How well do first-principles methods describe CsHSO4 (P21/c)?

### Formation energy
| source | value | notes |
|---|---|---|
| expt. | -1158.1 kJ/mol, or -1.7147 eV/atom | formation enthalpy, 298 K |
| expt. | -1145 kJ/mol, or -1.695 eV/atom | formation enthalpy, 298 K |
| expt. | -274 kcal/mol, or -1.697 eV/atom | formation enthalpy, 298 K |
| GGA-PBEsol | -1.688 eV/atom | calculated |
| GGA-PBE | -1.552 eV/atom | calculated |
| r²SCAN | -1.674 eV/atom | calculated |
| SevenNet-0 (machine-learned potential) | -1.616 eV/atom | calculated |
| MACE-MPA-0 (machine-learned potential) | -1.743 eV/atom | calculated |

### Density
| source | value | notes |
|---|---|---|
| expt. | 3.352 g/cm³ | 289 K |
| expt. | 3.35 g/cm³ | - |
| GGA-PBE | 3.105 g/cm³ | calculated |
| r²SCAN | 3.32 g/cm³ | calculated |
| GGA-PBEsol | 3.373 g/cm³ | calculated |

### Volume
| source | value | notes |
|---|---|---|
| expt. | 16.31 Å³/atom | diffraction |
| expt. | 16.35 Å³/atom | diffraction |
| expt. | 16.34 Å³/atom | diffraction |
| GGA-PBEsol | 16.17 Å³/atom | calculated |
| PBE+D3(BJ) | 15.89 Å³/atom | calculated |
| SevenNet-0 (machine-learned potential) | 17.52 Å³/atom | calculated |
| MACE-MPA-0 (machine-learned potential) | 17.95 Å³/atom | calculated |
| GGA-PBE | 17.57 Å³/atom | calculated |
| r²SCAN | 16.44 Å³/atom | calculated |
| PET-OMAD-S (machine-learned potential) | 16.34 Å³/atom | calculated |